formula  symmetry  system  measured  theory  result
CuCrO4  #63  -  -  Meep, on r2SCAN+U with the gap of HSE06  WGP ER (λ = 193 nm) 36.1 dB; optical transmission through the wire-grid polarizer (WGP) at 193 nm 27 %
NdCrB4  #55  temperature: 300  -  Boltzmann equation in PET-OMat, on a structure that the potential relaxed and DFT didn't  mean relative phonon linewidth at 300 K (BTE, machine-learning potential) 0.60 %; coherence (tunnelling) conductivity normalised to total κL at 300 K (BTE, MLIP force constants) 0.82 %; proportion of heat-carrying phonon scattering due to 4-phonon interactions at 300 K (Peierls-Boltzmann equation, machine-learning force field) 1.3 %; phonon mean-free-path at a normalised accumulated thermal conductivity of 0.5 at 300 K (Peierls–Boltzmann equation, ML interatomic potential) 287.2 nm
Ca3Al2C2O2  #166  temperature: 300, grain: 20  -  DFT-r2SCAN  lattice thermal conductivity along the most conductive direction at 300 K (BTE, r2SCAN) 17.13 W/(m·K); κL (avg., isotopically pure, 300 K, r2SCAN-BTE) 15.35 W/(m·K); four-phonon (4ph) share of scattering among the phonons responsible for heat transport at 300 K from the Peierls–Boltzmann equation in r2SCAN 8.0 %; phonon mean free path at 50% cumulative lattice thermal conductivity at 300 K (BTE, r2SCAN) 21.5 nm; lattice thermal conductivity along the a axis at 300 K from the Boltzmann transport equation with r2SCAN 17.13 W/(m·K); lattice contribution to the thermal conductivity along b at 300 K (Boltzmann transport, r2SCAN meta-GGA) 17.13 W/(m·K)
Lu2BiGa3Mo2O12  #142  temperature: 300  -  r2SCAN+U  four-phonon scattering fraction for heat-carrying modes at 300 K from the Boltzmann transport equation with r2SCAN+U 4.3 %; phonon mean free path at 50% cumulative lattice thermal conductivity at 300 K (BTE, r2SCAN+U) 56.7 nm
ZnPdIn2Te4  #121  -  -  DFT-r2SCAN  heat of formation -0.40 eV per atom
(103)-oriented Fe3Co2Ir3 surface  #99  -  -  DFT-r2SCAN  specific surface energy 2.50 J/m²
Pr2CuSn4  #62  -  -  r2SCAN, for the best-conducting or the mean polarisation  energy of the lowest-lying plasmon mode for the most conducting or the mean polarization 13.32 eV
Ti3NbMo2C6  C2/m  -  -  DFT-r2SCAN  B0 301 GPa
Rh2O3(II)-type Fe2O3  #60  -  Fe2O3 (maghemite (γ)): saturation magnetisation 0.528 T; Fe2O3 (α, corundum, R-3c): ordered moment 5 μB (for Fe)  r2SCAN+U  largest atomic magnetic moment 3.90 μB; volume magnetization μ0M 0.00 T; ferromagnetic stabilization energy relative to the lowest competing magnetic order -215 meV per magnetic atom
CuSe  #194  -  CuSe (α, P63/mmc): formation enthalpy -39.5 kJ/mol (298.15 K, direct synthesis calorimetry)  HSE06+D3  heat of formation -0.04 eV per atom
ordered Mg0.75Cd0.25Se0.125S0.875  #115  -  -  DFT-r2SCAN  heat of formation -1.42 eV per atom
Ag2HgSiSe3S  Cm  -  -  r2SCAN+rVV10  theoretical density 6.11 g/cm3; energy above the lowest-energy combination of other phases 42 meV/atom; E_coh per atom 3.20 eV per atom
CuBS2  #122  -  band gap 3.61 eV (powder, UV-Vis diffuse reflectance)  r2SCAN+rVV10  calculated VBM–CBM gap 1.91 eV
WO3  #197  -  -  r2SCAN, harmonic  minimum optical phonon frequency at q = 0 (r2SCAN, imaginary given as negative) 59 cm^-1; frequency of the top phonon branch at Γ at the r2SCAN level, ignoring LO-TO splitting 1044 cm^-1; ω_min at cell-doubling q-points (r2SCAN, negative if imaginary) 66 cm^-1; frequency of the most unstable phonon mode from r2SCAN (negative, or 0 if all modes are stable) 0 cm^-1; phonon cutoff frequency from r2SCAN 1075 cm^-1; centre of gravity of the r²SCAN vibrational density of states 404 cm^-1
ordered Hf0.5Ti0.5N  #194  spin-orbit: if heavy  -  the Boltzmann equation for a metal (on r2SCAN's electron-phonon coupling, with PBEsol's spin-orbit correction)  phonon-limited electrical resistivity at 300 K (r2SCAN, including any spin-orbit correction) 46.16 uOhm cm; minimum over directions of the phonon-limited resistivity ρ at 300 K (r2SCAN, with SOC correction if any) 26.57 uOhm cm; ρ_max/ρ_min over directions (r2SCAN, SOC-corrected where applicable) 2.75; electron mean free path λ at 300 K (r2SCAN, with any SOC correction) 4.6 nm; τ_Drude (300 K, r2SCAN, SOC-corrected where applicable) 9.5 fs; 300 K resistivity of 8-nm-wide square nanowires from r2SCAN, corrected for spin-orbit interaction where applicable 34.4 uOhm cm
Li2Hg2SnSe5  C2  temperature: 300  -  Boltzmann equation in PET-MAD, on a structure that the potential relaxed and DFT didn't  coherence (tunnelling) conductivity normalised to total κL at 300 K (BTE, MLIP force constants) 19.45 %; proportion of heat-carrying phonon scattering due to 4-phonon interactions at 300 K (Peierls-Boltzmann equation, machine-learning force field) 30.2 %; phonon mean-free-path at a normalised accumulated thermal conductivity of 0.5 at 300 K (Peierls–Boltzmann equation, ML interatomic potential) 19.9 nm; a-axis lattice thermal conductivity at 300 K (BTE, machine-learned potential) 0.49 W/(m·K); lattice thermal conductivity along the b axis at 300 K from the Boltzmann transport equation with a machine-learning potential 0.46 W/(m·K); phonon thermal conductivity along the c axis at 300 K from the BTE with an ML potential 0.45 W/(m·K)